First-principles data

With r²SCAN, we obtain for Zr16Zn15Cu (space group Fm-3m) a DOS near EF (about ±0.4 eV) of 0.539 states/eV per atom.

Calculations on Ta2Si (space group Pnma) with HSE (remark: doubtful: it includes the strain energy of another functional's geometry) yield a formation energy of -0.65 eV atom⁻¹. When Ta2Si (tetragonal, I4/mcm) is measured, the formation enthalpy is -126.4 kJ/mol.

Calculations on Hf3ZrGaSi (space group C2) with r2SCAN+SOC yield a formation energy of -0.64 eV atom⁻¹.

With HSE, we obtain for Pt substituting for Be in BeO (space group P42/mnm) (6.25% Pt) (remark: doubtful) a calculated largest gap near EF of 2.198 eV. In experiments on undoped BeO (P63mc), the band gap is 10.6 eV.

With PET-OMat-S (machine-learned potential), we obtain for V2TiO5 (space group Cmcm) a bulk modulus of 173 GPa.

With DFT-LDA, we obtain for a neutral missing zinc atom in SnZnSeTe (space group Cm) (36-atom cell, from the pure elements) (remark: doubtful: it includes the strain energy of another functional's geometry) a formation energy E_f of 1.10 eV.

Calculations on a neutral phosphorus-on-platinum antisite defect (next to 3 Sb) in La2Pt2SbP (space group P3m1) (24-atom cell) with optB88-vdW yield a DOS near EF (about ±0.4 eV) of 0.462 states/eV per atom.

With GGA-PBEsol, we obtain for the (110) surface of Rh3Cu7 (space group C2/m) (14.1 Å film) an electron work function of 4.83 eV.

Calculations on the (111) surface plane of beta-Co (6.0 Å film) with PBEsol+SOC yield an electron work function of 5.16 eV. Experimentally, Co (fcc, Fm-3m) has a work function of 5 eV.

Calculations on a (0001)-oriented film of YbAl2Ge2 (about 14 Å thick, with In for the outermost Al) with rMS-RPBEl (remark: doubtful) yield a DOS near EF (about ±0.2 eV) of 0.232 states/eV per atom.

Calculations on the (001) surface plane of Pd4Te (space group P-42_1c) (11.5 Å film) with r²SCAN yield a mean nearest-neighbor separation of 2.604 Å, a geometric slab thickness excluding atomic radii of 9.719 Å and a separation of the closest pair of atoms of 2.584 Å.

Calculations on selenium at the oxygen position in O1-NiO2 (space group P-3m1) (1 in 18) with r2SCAN+D3(BJ) yield a substitution energy of 1.45 eV.

Calculations on the (100) surface of LaNiAs2 (space group P4/nmm) (4.0 Å film) with BLYP (remark: doubtful: it includes the strain energy of another functional's geometry) yield an E_surf of 0.55 J/m^2.

With PBEsol+U, we obtain for the (100) surface plane of AgZnVO4 (space group I-4) (12.6 Å film) an ionisation energy of 6.73 eV.

With GGA-PBEsol, we obtain for the (100) surface of Hg2Zn3Se5 (space group Imm2) (8.2 Å film) an E_surf of 0.30 J/m^2.

Calculations on the (100) surface plane of ordered Rb0.5Li0.5Cl (space group Cmcm) (10.2 Å film) with DFT-LDA yield an electron affinity of 2.06 eV.

Calculations on SrPb2SnO (space group P4/mmm) with r2SCAN+rVV10 yield a calculated bandgap energy of 0.00 eV.

With r²SCAN, we obtain for the (101) surface of NaAlH4 (space group I41/a) (4.5 Å film) an electron affinity of 1.33 eV.

With PET-OMAD-S (machine-learned potential), we obtain for a neutral missing selenium atom (site 3 of 3) in Ga8Te4Se3S (space group P1) (32-atom cell, from the pure elements) (remark: doubtful: it includes the strain energy of another functional's geometry) a formation energy E_f of 2.84 eV.

With GGA-PBEsol, we obtain for Ru substituting for Ir (next to 12 Ir) in NbIr7 (space group Fm-3m) (1 in 28) (remark: doubtful) a substitution energy of -0.24 eV.

With GGA-PBEsol, we obtain for La2Ni2Zn (space group C2/m) a DOS near EF (about ±0.4 eV) of 0.800 states/eV per atom, an arithmetic mean of the Voigt and Reuss shear moduli of 22.78 GPa, a VRH-averaged elastic modulus E of 62.45 GPa, a Poisson's ratio (Voigt–Reuss–Hill average) of 0.371, a polycrystalline longitudinal elastic wave velocity vl of 3.766 km/s and a polycrystalline shear wave velocity of 1.706 km/s.

With GGA-PBEsol, we obtain for lutetium at the barium position (8-fold site) in Ba3SiO5 (space group I4/mcm) (1 in 12) a total magnetic moment per cell of 1 μ_B and a maximum site-projected spin moment of 0.106 μ_B.

Calculations on Sn substituting for Nb in NbTe4 (space group C2/c) (1 in 6) with SevenNet-l3i5 (machine-learned potential) yield a substitution energy of 1.65 eV.

Calculations on a neutral As interstitial in BaVAsO6 (space group P312) (27-atom cell) with PBEsol+U yield a total magnetic moment per cell of 3 μ_B and a maximum site-projected spin moment of 0.969 μ_B.

With optB86b-vdW, we obtain for the (10-10) surface of MgNi2In (space group P63/mmc) (11.1 Å film) an electron work function of 4.62 eV.

With optPBE-vdW, we obtain for a neutral missing oxygen atom (3-fold site) in RbScSe2O6 (space group P6_3mc) (40-atom cell) a calculated largest gap near EF of 2.162 eV and a calculated energy of the lowest unoccupied state relative to the highest occupied state of 2.162 eV. In experiments on undoped RbScSe2O6 (P63mc), the optical gap is 4.9 eV (298 K, UV-vis diffuse reflectance).

With HSE, we obtain for the (101) surface plane of Sr5Au4Ge (space group P4/mmm) (11.0 Å film) an electron work function of 3.14 eV.

With HSE, we obtain for iridium at the phosphorus position in Ag3PSe4 (space group Pmn2_1) (1 in 4) (remark: doubtful: it includes the strain energy of another functional's geometry) a substitution energy of 1.48 eV.

Calculations on gallium at the zinc position in ZnInSn (space group F-43m) (1 in 8) with r²SCAN yield a substitution energy of 0.15 eV.

Calculations on Mn3Si4 (space group I4/mmm) with PBEsol+DMFT yield a long-time d-shell moment in the paramagnet (maximum over sites) of 0.450 μ_B and a highest instantaneous on-site magnetic moment of the d electrons of 1.843 μ_B.

Calculations on the (11-20) surface plane of Sr2NiCu (space group R3m) (8.3 Å film) with r2SCAN+rVV10 yield an E_surf of 0.82 J/m^2.

With GGA-PBEsol, we obtain for the (100) surface plane of Mn3Co (space group I4/mmm) (3.5 Å film) a DOS near EF (about ±0.2 eV) of 0.915 states/eV per atom, a spin polarization near the Fermi level of -4.41 % and a maximum site-projected spin moment of 3.711 μ_B.